When cubic barium stannate (Pm-3m) is calculated with GGA-PBE, the me* is 0.13 mₑ. Experiment gives BaSnO3 (cubic perovskite, Pm-3m) an electron mass of 0.36 m_e (film, 7.6e+20 carriers per cm³, heavily n-type doped, nonparabolic band).
We ran DFT-LDA on Ga3Al3PAs5 (P3m1) and found that its average volume per atom is 21.9 Å³/atom.
We ran PET-MAD-S 1.6 (machine-learned potential) on AlBSb2 (R3m) (+1.5% biaxial strain in the (0001) plane) and found that its average volume per atom is 24.2 Å³/atom.
When rhombohedral Mg2Zn5STe6 (R3m) is calculated with SevenNet-0+D3(BJ) (machine-learned potential), the Hill shear modulus is 13.85 GPa, the Young's modulus (Voigt–Reuss–Hill average) is 37.79 GPa, the elastic stiffness constant C11 is 68.85 GPa, the elastic stiffness constant C12 is 37.12 GPa, the elastic stiffness constant C13 is 32.11 GPa and the elastic stiffness constant C33 is 76.07 GPa.
We ran GGA-PBEsol on trigonal LaScIn2O6 (P-3m1) and found that its me* is 0.35 mₑ.
When trigonal TiSi2C3 (P3m1) (under an applied pressure of 10 GPa) is calculated with GGA-PBEsol, the volumetric change is -5.006 %.
We ran DFT-LDA on trigonal NbMo2ReS8 (P3m1) and found that its DOS near EF (about ±0.4 eV) is 0.377 states/eV per atom.
When orthorhombic Pt3Pd (Cmmm) (-0.5% axial strain in the [100] direction) is calculated with GGA-PBEsol, the DOS near EF (about ±0.2 eV) is 1.830 states/eV per atom, the strain energy is 0.234 meV per atom and the uniaxial stress (tension positive) is -1.020 GPa.
We ran GGA-PBE on tetragonal NbMo3 (P4/mmm) and found that its DOS near EF (about ±0.2 eV) is 0.499 states/eV per atom and its Fermi-surface average of vF is 7.283 10⁵ m/s.
When trigonal Ti2SSe3 (P3m1) is calculated with PBE+D3(BJ), the average volume per atom is 20.4 Å³/atom.
When Ba2LaTaO6 (R-3) (+3% biaxial strain in the (0001) plane) is calculated with r²SCAN, the strain energy is 20.48 meV per atom and the mean in-plane stress σ∥ (positive = tensile) is 6.615 GPa.
We ran r²SCAN on monoclinic HfWO4 (P21) (+1.2% axial strain in the [100] direction) and found that its d_max from W to its first coordination shell is 2.156 Å and its average lateral strain is -0.339 %.
When B20 CoSi (P213) (+2% uniaxial strain along [001]) is calculated with GFN1-xTB (tight binding), the strain energy is 3.260 meV per atom and the uniaxial stress (tension positive) is 4.427 GPa.
When trigonal Li3LaBi2 (P-3m1) (-1% biaxial strain parallel to (0001)) is calculated with r²SCAN+D3(BJ)-ATM, the wavenumber of the lowest-lying optical phonon at the Brillouin zone centre (negative if imaginary) is 65.70 1/cm.
We ran PBEsol+D3 on Al2AsSb (P3m1) and found that its heat of formation is -0.24 eV per atom.
We ran GGA-PBE on monoclinic MnMoGe2 (P21) (+1% biaxial strain parallel to (001)) and found that its d_max from Ge to its first coordination shell is 3.154 Å and its lattice strain Δd/d0 of the (001) planes is -0.656 %.
When orthorhombic BaPbZr2O6 (Pmm2) (+1.5% biaxial strain parallel to (001)) is calculated with HSE06@PBE, the theoretical electronic band gap is 4.77 eV.
When tetragonal Mo5B2Si (I4/mcm) (+2.4% biaxial strain in (001), no Poisson relaxation) is calculated with r²SCAN, the average nearest-neighbor distance ⟨dNN⟩ is 2.343 Å, the min. B–1NN distance is 2.132 Å and the d_max from B to its first coordination shell is 2.448 Å.
When orthorhombic Bi2Co2Al2O9 (Pbam) is calculated with PBE+U, the largest local spin magnetic moment μ_spin is 0.000 Bohr magnetons.
We ran GGA-PBEsol on Fe5Ni (P-3m1) and found that its DOS near EF (about ±0.2 eV) is 1.121 states/eV per atom, its spin polarization P close to the Fermi level is -51.95 % and its largest local spin magnetic moment μ_spin is 2.530 Bohr magnetons.
When tetragonal RbLaZr2S6 (P4/mmm) is calculated with SevenNet-l3i5 (machine-learned potential) (remark: without LO-TO splitting), the highest Γ-point phonon frequency is 436 1/cm.
We ran rev-vdW-DF2 on hexagonal WMoTe4 (P-6m2) and found that its Hill shear modulus is 31.72 GPa, its Young's modulus (Voigt–Reuss–Hill average) is 74.93 GPa, its elastic stiffness constant C11 is 125.6 GPa, its elastic stiffness constant C12 is 27.82 GPa and its elastic stiffness constant C13 is 11.23 GPa.
When triclinic barium digermanate (P-1) is calculated with rigid-ion Morse (force field), the wavenumber of the lowest-lying optical phonon at the Brillouin zone centre (negative if imaginary) is 95.66 1/cm.
When monoclinic BiSbS3 (C2) (+1% biaxial strain parallel to (001)) is calculated with optB88-vdW, the mh* (harmonic average over directions) is 0.662 mₑ.
We ran rev-vdW-DF2 on Sn2Ge2SeS2Te (Pm) (-1.6% uniaxial strain along [001]) and found that its me* is 0.48 mₑ.
When monoclinic Hf2CN (P2/m) is calculated with DFT-LDA (remark: doubtful: it includes the strain energy of another functional's geometry), the energy difference ΔE with respect to the Pm ordered configuration is -6.450 meV per atom.
When cubic cobalt (Fm-3m) (under an applied pressure of 10 GPa) is calculated with r²SCAN, the DOS near EF (about ±0.2 eV) is 0.668 states/eV per atom, the Fermi-surface average of vF is 5.295 10⁵ m/s, the spin polarization P close to the Fermi level is -63.72 % and the largest local spin magnetic moment μ_spin is 1.842 Bohr magnetons. Measurements on Co (cubic close-packed (fcc), nanocrystalline, Fm-3m) find an ordered moment of 1.8 μB (film, 21.6 nm, for Co, 300 K, SQUID magnetometry).
We ran GGA-PBEsol on rock-salt titanium nitride and found that its elastic stiffness constant C44 is 171.0 GPa, its VRH Poisson's ratio is 0.227, its longitudinal sound speed in the polycrystalline material is 10.15 km/s, its polycrystalline shear wave velocity is 6.033 km/s and its Debye temperature from elastic wave velocities is 945.6 K. In the lab, it shows a C44 of 170 GPa (cubic), a Poisson's ratio of 0.19 (cubic), a longitudinal speed of sound of 9.4 km/s (Brillouin scattering), a transverse speed of sound of 5.72 km/s (Brillouin scattering) and a Debye temperature of 636 K (B1, calorimetric, computed per mole of metal atoms, not per mole of all atoms, low-temperature specific heat).
We ran GGA-PBE on cubic Sr2HfZrO6 (Fm-3m) (remark: without LO-TO splitting) and found that its highest Γ-point phonon frequency is 831 1/cm.
When Ta2NbN3 (P-62m) is calculated with GGA-PBEsol, the average volume per atom is 11.2 Å³/atom.
We ran GGA-PBE on a two-dimensional crystal of CoC2N2S2 (+2% in-plane biaxial strain) and found that its net magnetization is 0.14 μ_B/atom.
When orthorhombic Ti2CoNi3Si6 (Amm2) is calculated with GGA-PBEsol, the DOS near EF (about ±0.4 eV) is 0.333 states/eV per atom.